Computed values

## 4H-germanium [P6_3/mmc], at 1.5 GPa
GFN1-xTB (tight binding) results
atomic volume: 24 Å^3/atom
experiment: Ge (Fd-3m) at ambient pressure: volume 22.63 Å³/atom (diffraction)

## Y2V2O3S3 [P-4m2]
CHGNet 0.3.0 (machine-learned potential) results
atomic volume: 18 Å^3/atom

## Li2MgPb [Fm-3m]
revPBE results
atomic volume: 21 Å^3/atom
experiment: volume 19.49 Å³/atom (diffraction)

## CuSnO2 [P4mm]
DFT-LDA results
remark: doubtful: it relaxed to a cell whose proportions differ from the given one's by over 8%
atomic volume: 14 Å^3/atom